How well do first-principles methods describe cubic perovskite CsSnBr3?

Lattice thermal conductivity at 300 K. Calculations give 1.2 W/(m K) with Slack's formula on r²SCAN+rVV10's elastic constants. Measurements give 0.6 W/(m K) (thermal conductivity, 295 K).

Lattice constant a. Calculations give 5.783 Å with DFT (PBEsol), 5.842 Å with r2SCAN meta-GGA and 5.91 Å with DFT (PBE). Measurements give 5.804 Å (powder, 300 K), 5.803 Å (cubic perovskite, 300 K, powder XRD), 5.796 Å (cubic perovskite, synchrotron powder XRD) and 5.785 Å (cubic perovskite, powder XRD).